crystal	symmetry	case	functional	remark	result	observed
KCaCoH6	F-43m, no. 216	-	DFT (PBEsol)	-	softest optical mode frequency at q = 0 (negative if unstable) 149.5 cm^-1; mean clamped-ion dielectric constant 3.906; directionally averaged long-wavelength refractive index 1.976; birefringence (n_e − n_o) 0.000	-
LuInP2O8	I-4m2, no. 119	-	vdW-DF	-	effective mass of electrons 0.49 m0	-
HfTi5C3	P31m	-	hybrid DFT (HSE06)	-	average DOS within approximately ±0.2 eV of the Fermi level 0.414 states/eV per atom	-
PtNiGeSi	Pmc21, no. 26	-	AM05	-	average DOS within approximately ±0.2 eV of the Fermi level 0.254 states/eV per atom	-
Nb4Co3Ir	I4/mmm, no. 139	-4.5% uniaxial strain along [110]	hybrid DFT (HSE06)	without LO-TO splitting	top zone-centre optical mode 282 cm^-1	-
RhPt2Sn2	P-3m1	-	AM05	-	volume 18.7 Å³ per atom	-
Ca2SnTe3	P-3m1, no. 164	-	DFT-LDA	-	effective mass of electrons 0.20 m0	-
Ba2NF	R-3m	+0.8% biaxial strain in the (0001) plane	DFT (PBEsol)	-	ΔE vs. the undeformed cell 0.853 meV atom⁻¹; mean biaxial stress (tension positive) 0.763 GPa	-
InB3N3As	R3m	-	DFT (r2SCAN)	without LO-TO splitting	top zone-centre optical mode 1246 cm^-1	-
Hf2Nb2CN2	Imm2, no. 44	-	DFT-LDA	-	average DOS within approximately ±0.2 eV of the Fermi level 0.391 states/eV per atom	-
CaZn2Ga2N4	Cm, no. 8	-	DFT (PBEsol)	-	effective mass of electrons 0.16 m0	-
W3N	P6322, no. 182	on the lattice of Ti3N	r²SCAN+SOC	-	average DOS within approximately ±0.2 eV of the Fermi level 0.509 states/eV per atom	-
GeSi5	P2/m	-	DFT (r2SCAN)	-	E_form 0.01 eV per atom	-
M-type YTaO4	-	+1% uniaxial strain along [100]	r²SCAN+SOC	-	theoretical direct band gap 4.837 eV	unstrained YTaO4 (C2/c): band gap 5.0 eV (transmittance)
Rb2K2OBr2	I4/mmm, no. 139	-	DFT (PBEsol)	-	effective mass of electrons 0.36 m0	-
CuSbTe2	Pnma	-	DFT (PBEsol)	-	E_form -0.04 eV per atom	-
Ga3BNAs3	Pmm2	-	PET-OMat-S (machine-learned potential)	without LO-TO splitting	top zone-centre optical mode 597 cm^-1	-
Co3Cu2Ge	Cmmm, no. 65	-	DFT (PBEsol)	-	softest optical mode frequency at q = 0 (negative if unstable) 113.5 cm^-1	-
MoRu5Al4	P4/mmm, no. 123	-	revTPSS	-	theoretical bandgap energy 0.00 eV	-
delafossite AgInO2	R-3m, no. 166	+2.4% uniaxial strain along [1-100]	HSEsol	-	softest optical mode frequency at q = 0 (negative if unstable) 84.91 cm^-1	-
BaAu	P63/mmc, no. 194	-	vdW-DF3-opt2	-	E_form -0.61 eV per atom	-
Sc2S	I4/mmm, no. 139	-	r²SCAN+SOC	-	theoretical bandgap energy 0.00 eV	-
TaNb3SbN3	Cm, no. 8	-	PET-OMAD-S (machine-learned potential)	without LO-TO splitting	top zone-centre optical mode 627 cm^-1	-
ZrV2Al2	P4/mbm, no. 127	-	MACE-MPA-0 (machine-learned potential)	-	E_form -0.11 eV per atom	-
ScRhNiGa	F-43m	-	HISS	-	average DOS within approximately ±0.2 eV of the Fermi level 0.541 states/eV per atom; ⟨v_F⟩ 5.258 10⁵ m/s	-
GeTe2	I4/mcm, no. 140	-	DFT (PBEsol)	-	maximum zone-centre vibrational frequency of the computational cell 153.6 cm^-1	-
BaSrHgSb2	Cmc21	-	PET-OMat-S (machine-learned potential)	-	bulk modulus 26 GPa	-
Ca2Ni	I4/mcm, no. 140	on the lattice of Ca2Rh	HISS+SOC	-	average DOS within approximately ±0.2 eV of the Fermi level 0.437 states/eV per atom	-
Ba4AsCl5	Immm, no. 71	-	DFT (r2SCAN)	-	E_form -2.55 eV per atom	-
Ag2HgGeS4	I-42m, no. 121	-	hybrid DFT (HSE06)	-	volume 23.3 Å³ per atom	-
MgSO4	I-4	-	DFT-LDA	-	theoretical direct band gap 5.498 eV	-
Li2Mg2SbP	P4mm	-	DD-r²SCANH	-	theoretical bandgap energy 1.69 eV	-